Simulation summary

Crystal, Space group, System, experimental value, Method, Remark, Volume [Å³/atom]
Rb₂TlBr₃, Immm, -, -, mBEEF, -, 41.4
URe₂, Cmcm, -, volume = 18.12 Å³/atom (diffraction), PET-OMat-S (machine-learned potential), -, 18.2
ICl3, P-1, -, volume = 30.47 Å³/atom (diffraction), rev-vdW-DF2, -, 29.8
CV₂, P3̄m1, -2% biaxial strain in the (11-20) plane, unstrained CV2 (Pbcn): volume = 10.99 Å³/atom (diffraction), PET-OMAD-S (machine-learned potential), -, 10.3
Sb₂Te₃, R3̄c, -2% uniaxial strain along [1-100], "unstrained Sb2Te3 (R-3m): volume = 31.97 Å³/atom (302 K, diffraction)", TM, -, 35.4
Ca₄N₂Se, Cmcm, at 5 GPa, -, HSE06, -, 18.6
CaCrF₆, R3̄, -, volume = 14.54 Å³/atom (diffraction), LDA+U, -, 12.8
LaBi, Pm-3m, -, -, r2SCAN, -, 33.2
Ta₄CoAl₃, Cm, -, -, PBEsol, -, 15.8
NbSnSi₆C₄Ge₄, Amm2, -, -, PET-OMAD-S (machine-learned potential), -, 15.8
C28H14Br2N4, P-1, -, -, rVV10, -, 10.8
Sc₄O, Cmce, -, -, TM, -, 19.2
C14 TiCr2, P63/mmc, at 9 GPa, TiCr2 (P63/mmc) at ambient pressure: volume = 14.05 Å³/atom (diffraction), r2SCAN+rVV10, -, 12.7
CoIrSi, P6₃/mmc, -, -, MACE-MPA-0 (machine-learned potential), -, 12.2
Sr₆CSeCl₆, P4/mmm, -, -, WC, -, 29.1
AuCd₄, I4/mmm, -, -, HSE12s, doubtful: it relaxed to a cell whose proportions differ from the given one's by over 8%, 21.1
ZnCu₂SiTe₃S, Pc, -, -, PBEsol, -, 23.6
MgCu2-type ScNi₂, -, +2% uniaxial strain along [001], unstrained ScNi2 (Fd-3m): volume = 13.72 Å³/atom (diffraction), PET-OMAD-S (machine-learned potential), -, 13.3
Pb₂ZnSnTe₄, P4/mmm, at 1 GPa, -, r2SCAN, -, 31.1
Au3NbSeTe3, R3m, -, -, MACE-MPA-0+D3(BJ) (machine-learned potential), -, 27.4
Zn₂In₂S₅, R3m, -0.75% biaxial strain in the (11-20) plane, unstrained Zn2In2S5 (R3m): volume = 22.00 Å³/atom (diffraction), HSE06+D3, -, 21.7
Fe₄Co₃PtB₄, Amm2, -, -, PET-OMat-S (machine-learned potential), -, 9.4
Pt₂P, P4/mmm, -, -, SCAN+rVV10, -, 15.3
SbAs₃Se₆, P2₁/m, -0.8% uniaxial strain along [100], -, r2SCAN+D3(BJ), -, 25.4
TiMo₂TaS₈, P6̄m2, +1.6% uniaxial strain along [1-100], -, GFN1-xTB (tight binding), doubtful: it relaxed to a cell whose proportions differ from the given one's by over 8%, 17.6
HgGeSe, Pmn2₁, +2.4% biaxial strain in the (001) plane, -, r2SCAN, doubtful: it relaxed to a cell whose proportions differ from the given one's by over 8%, 28.8
UCu₂Si₂, P4/nmm, +3% biaxial strain in the (100) plane, unstrained UCu2Si2 (I4/mmm): volume = 15.75 Å³/atom (diffraction), SevenNet-l3i5 (machine-learned potential), -, 15.8
Y₃C₂, R3̄m, -, -, OFR2, -, 20.9
Mg₂CdY₃Cu₃, Amm2, -2.25% biaxial strain in the (001) plane, -, PBEsol, -, 20.0
CaSiF₆, R3̄, -2% uniaxial strain along [0001], -, r2SCAN, "doubtful: the pseudopotential, basis or grid may have caused an error", 13.3
CrGaSe₃, P2₁/m, spins alternating (010) planes, CrGaSe3 (Pnma): volume = 23.41 Å³/atom (diffraction), rev-vdW-DF2, -, 22.9
MoO₃-II, P2₁/m, -1.5% biaxial strain in the (001) plane, unstrained MoO3 (Pnma): volume = 12.69 Å³/atom (diffraction), LDA, -, 11.7